{"formula": "LiGeBO4", "sg": "I-4", "xc": "HSE06", "computed least direct gap [eV]": 7.06}
{"formula": "CuPt-ordered Ga2AsP", "sg": "R3m", "xc": "HSE06", "computed least direct gap [eV]": 1.86, "computed band gap with spin-orbit coupling [eV]": 1.76, "experiment": "Ga2AsP (alloy, F-43m): band gap 2.0 eV (300 K); GaP0.5As0.5 (alloy, F-43m): smallest direct gap 2.04 eV (polycrystal, 1e+17 carriers per cm³, 300 K, electroreflectance)"}
{"formula": "MgAs2O6", "sg": "P-31m", "xc": "HSE06", "computed least direct gap [eV]": 5.41}
{"formula": "Ca3SrO4", "sg": "Pm-3m", "xc": "r2SCANh", "computed least direct gap [eV]": 4.78, "density [g/cm³]": 3.85, "energy above competing phases [meV/atom]": 45}
{"formula": "GeSeS", "sg": "P21/c", "xc": "HSE06", "computed least direct gap [eV]": 3.06, "computed band gap with spin-orbit coupling [eV]": 2.82}
{"formula": "Lu2BaTe4", "sg": "Pnma", "xc": "PBEsol", "computed least direct gap [eV]": 0.51}
{"formula": "Sr6Y2Ga4O15", "sg": "P2/c", "xc": "HSE06", "computed least direct gap [eV]": 5.28}
{"formula": "Ga2BaGeS6", "sg": "P1", "case": "non-spin-polarized", "xc": "HSE06", "computed least direct gap [eV]": 3.55, "density [g/cm³]": 3.76, "experiment": "Ga2BaGeS6 (trigonal, R3): band gap 3.26 eV, density 3.902 g/cm³ (calculated from lattice parameters, X-ray)"}
{"formula": "CrCu6O8", "sg": "Fm-3m", "xc": "HSE06", "computed least direct gap [eV]": 1.52}
{"formula": "Na3AsS4", "sg": "I-43m", "xc": "HSE06", "computed least direct gap [eV]": 2.69}
{"formula": "HAsO3", "sg": "P-1", "xc": "HSE06", "computed least direct gap [eV]": 4.92}
{"formula": "Sb2S3O10", "sg": "C2/c", "xc": "HSE06", "computed least direct gap [eV]": 5.12, "density [g/cm³]": 3.39, "energy above competing phases [meV/atom]": 61}